Simulation summary

formula  theory  calculated minimum direct band gap [eV]  experimental value
CsCl-type TlBr  SCAN  2.248  smallest direct gap = 3.05 eV (optical)